DFT results

BiHMgSr (space group P4/nmm) | DFT-r2SCAN (remark: with a line 100% as strong at 701 cm⁻¹) | position of the strongest infrared absorption line: 762 cm⁻¹
Li$_9$O$_4$ (space group P$\bar{3}$1m) | DFT-r2SCAN | position of the strongest infrared absorption line: 443 cm⁻¹ | integrated molar absorption coefficient of the strongest IR line: 3119 km/mol per formula unit | total IR intensity per unit volume: 51.68 km/mol per Å³ | fraction of the total IR intensity in the strongest line: 54 % | frequency of the highest optical mode at q = 0 neglecting LO–TO splitting: 661 cm⁻¹
delafossite CuInO$_2$ | r2SCAN+U | position of the strongest infrared absorption line: 377 cm⁻¹ | integrated molar absorption coefficient of the strongest IR line: 1086 km/mol per formula unit | total IR intensity per unit volume: 31.99 km/mol per Å³ | fraction of the total IR intensity in the strongest line: 62 % | frequency of the highest optical mode at q = 0 neglecting LO–TO splitting: 665 cm⁻¹; vs expt.: highest zone-centre phonon 678 cm⁻¹ (3-layer polytype, powder, Raman)
delafossite CuRhO2 (space group R-3m) | DFT-r2SCAN | position of the strongest infrared absorption line: 569 cm⁻¹ | integrated molar absorption coefficient of the strongest IR line: 1204 km/mol per formula unit | total IR intensity per unit volume: 31.85 km/mol per Å³ | fraction of the total IR intensity in the strongest line: 81 % | frequency of the highest optical mode at q = 0 neglecting LO–TO splitting: 695 cm⁻¹
CeCs$_2$O$_3$ (space group Cmc2$_1$) | DFT-r2SCAN | position of the strongest infrared absorption line: 250 cm⁻¹ | integrated molar absorption coefficient of the strongest IR line: 1523 km/mol per formula unit | total IR intensity per unit volume: 30.49 km/mol per Å³ | fraction of the total IR intensity in the strongest line: 35 % | frequency of the highest optical mode at q = 0 neglecting LO–TO splitting: 592 cm⁻¹
rock salt NiO | r2SCAN+U+rVV10 | position of the strongest infrared absorption line: 400 cm⁻¹ | integrated molar absorption coefficient of the strongest IR line: 1100 km/mol per formula unit | total IR intensity per unit volume: 60.71 km/mol per Å³ | fraction of the total IR intensity in the strongest line: 100 % | frequency of the highest optical mode at q = 0 neglecting LO–TO splitting: 400 cm⁻¹; vs expt.: highest zone-centre phonon 399 cm⁻¹ (at room temperature, by infrared reflectivity, on a single crystal)
BNa$_3$Se$_3$ (space group P6$_3$/m) | DFT-r2SCAN | position of the strongest infrared absorption line: 698 cm⁻¹ | integrated molar absorption coefficient of the strongest IR line: 1038 km/mol per formula unit | total IR intensity per unit volume: 9.58 km/mol per Å³ | fraction of the total IR intensity in the strongest line: 60 % | frequency of the highest optical mode at q = 0 neglecting LO–TO splitting: 698 cm⁻¹
CuMg$_3$O$_4$ (space group I4/mmm) | r2SCAN+U+rVV10 | position of the strongest infrared absorption line: 428 cm⁻¹ | integrated molar absorption coefficient of the strongest IR line: 2179 km/mol per formula unit | total IR intensity per unit volume: 65.61 km/mol per Å³ | fraction of the total IR intensity in the strongest line: 45 % | frequency of the highest optical mode at q = 0 neglecting LO–TO splitting: 545 cm⁻¹